At the DFT (r2SCAN) level, Ga₂Rh₃Zn (#164) shows a mean atomic volume of 13 Å^3/atom.

According to DFT (r2SCAN), GaHS₂ (#33) has a mean atomic volume of 20 Å^3/atom.

According to r2SCAN+rVV10, Y2Ag3ScTe6 (C2/m) has a mean atomic volume of 28 Å^3/atom.

At the r2SCAN+U level, CoO₆PoZn₂ (#15) shows a mean atomic volume of 12 Å^3/atom.

At the r2SCAN+rVV10 level, Ca2ScZrSb4 (P2/m) shows a mean atomic volume of 28 Å^3/atom.

According to DFT (r2SCAN), Ca₂NiPd₃Sb₄ (#115) has a mean atomic volume of 22 Å^3/atom.

At the r2SCAN+rVV10 level, C₃H₈NNaO₆S (#14) shows a mean atomic volume of 9 Å^3/atom. Measurements on it find a volume of 9.44 Å³/atom (298 K, diffraction).

At the DFT (r2SCAN) level, AlGaIr₂ (#123) shows a mean atomic volume of 14 Å^3/atom.

At the DFT (r2SCAN) level, GeNi₇Sb₂ (#139) shows a mean atomic volume of 14 Å^3/atom.

According to DFT (r2SCAN), RuRh2PtGa4 (R-3m) has a mean atomic volume of 14 Å^3/atom.

According to DFT (r2SCAN), MnRhTiTe4 (P1) has a mean atomic volume of 25 Å^3/atom.

At the DFT (r2SCAN) level, BaSrAu2P2 (P-3m1) shows a mean atomic volume of 24 Å^3/atom.

At the DFT (r2SCAN) level, Fe₄GaTi₃ (#123) shows a mean atomic volume of 13 Å^3/atom.

According to DFT (r2SCAN), CaPd2F11 (I4/mcm) has a mean atomic volume of 14 Å^3/atom.

According to DFT (r2SCAN), Ru₂YZn₃ (#191) has a mean atomic volume of 16 Å^3/atom.

At the DFT (r2SCAN) level, Y2Co2Zn15 (R-3m) shows a mean atomic volume of 15 Å^3/atom.

According to DFT (r2SCAN), In₃Pd₄Sn (#229) has a mean atomic volume of 18 Å^3/atom.

According to DFT (r2SCAN), CuScSn (#186) has a mean atomic volume of 19 Å^3/atom.

At the r2SCAN+rVV10 level, AgPS₅Ti (#2) shows a mean atomic volume of 23 Å^3/atom.

According to DFT (r2SCAN), La₂Pt₃Sn₄Zn (#115) has a mean atomic volume of 23 Å^3/atom.

According to DFT (r2SCAN), RhSbTe (#198) has a mean atomic volume of 22 Å^3/atom.

According to DFT (r2SCAN), LaMg₃ (#225) has a mean atomic volume of 26 Å^3/atom. Experimentally, LaMg3 (Fm-3m) has a volume of 26.16 Å³/atom (diffraction).

According to DFT (r2SCAN), LuN₂Nb (#194) has a mean atomic volume of 12 Å^3/atom.

According to DFT (r2SCAN), CoCu₅Sc₆ (#71) has a mean atomic volume of 17 Å^3/atom.